DFT results

MgPt7 (space group Fm-3m, #225) by r2SCAN → volume 15.2 Å³/atom
Ni3B (space group Pnma) by r²SCAN+rVV10 → volume 9.1 Å³/atom; vs observed: volume 9.48 Å³/atom (293 K, diffraction)
Cs2YBiS4 (space group P2/c, #13) by r²SCAN+rVV10 → volume 29.4 Å³/atom
Ag2BeGeS4 (space group I-4, #82) by HSE06 → volume 19.9 Å³/atom
SiH (space group P-3m1, #164) by HSE06+D3 → volume 15.4 Å³/atom; vs observed: volume 17.15 Å³/atom (diffraction)
Ga12O17 (space group P6_3/mmc, #194) by r2SCAN → volume 11.9 Å³/atom
NbS (niobium(II) sulfide) (space group I4_1md, #109) by r2SCAN → volume 15.6 Å³/atom; vs observed: NbS (P-6m2): volume 15.55 Å³/atom (diffraction)
LaAlO3 (space group Imma) by r2SCAN → volume 10.9 Å³/atom; vs observed: LaAlO3 (Pm-3m): volume 11.11 Å³/atom (diffraction)
BaMgSi (space group P4/nmm, #129) by r2SCAN → volume 28.4 Å³/atom; vs observed: volume 27.88 Å³/atom (diffraction)
zeta-divanadium pentoxide by r²SCANh → volume 12.4 Å³/atom; vs observed: V2O5 (Pmmn): volume 12.80 Å³/atom (292 K, diffraction)
Sc2AuZn (space group Fm-3m) by r2SCAN → volume 18.9 Å³/atom
Mg7Nb18O36 (space group Pm, #6) by r2SCAN → volume 11.6 Å³/atom
Fe2O2(TeO3) (space group P-1, #2) by r²SCAN+U → volume 13.3 Å³/atom
GeSi9 (space group P-4, #81) by r2SCAN → volume 20.4 Å³/atom
ScW2Mo (space group F-43m, #216) by r2SCAN → volume 16.5 Å³/atom
MgTa2N4 (space group P4122) by HSEsol → volume 11.6 Å³/atom
Ti2TaAuHgC2 (space group P2/m, #10) by PBEsol → volume 13.8 Å³/atom
KSc3O5 (space group Cmcm) by r²SCAN+rVV10 → volume 12.5 Å³/atom
SrBe3O4 (space group P-62c, #190) by HSEsol → volume 9.9 Å³/atom; vs observed: volume 10.21 Å³/atom (diffraction)
Cs2Ba25Ti2O28 (space group I4mm, #107) by r²SCAN+rVV10 → volume 21.8 Å³/atom
SrMgHf2S6 (space group C2/m, #12) by r2SCAN → volume 25.0 Å³/atom
Zn3Se2S (space group Imm2, #44) by r²SCAN+rVV10 → volume 21.4 Å³/atom
ScVRu2 (space group P4/mmm) by r2SCAN → volume 14.8 Å³/atom
CsBa2CaGe4 (space group Pmmn) by r2SCAN → volume 32.5 Å³/atom
Mg4ZnGa10Sn5N20H (space group P1), no spin by r2SCAN → volume 12.5 Å³/atom
Gd10Lu3Sc3O24 (space group R3, #146) by r2SCAN → volume 14.6 Å³/atom
PdCuSb2 (space group P-3m1) by r2SCAN → volume 20.1 Å³/atom
NaHf5Ti2Si7Te7 (space group C2/c, #15) by r2SCAN → volume 24.4 Å³/atom
Y2HfS5 (space group Pbam, #55) by r2SCAN → volume 20.9 Å³/atom; vs observed: Y2HfS5 (Pnma): volume 19.96 Å³/atom (diffraction)
Ca27RuC26Se9 (space group P3m1) by B3LYP → volume 19.7 Å³/atom
Pd3Se6S2 (space group R-3) by r2SCAN → volume 20.6 Å³/atom
Ni15OsIr2Zn2 (space group R-3m, #166) by r2SCAN → volume 11.4 Å³/atom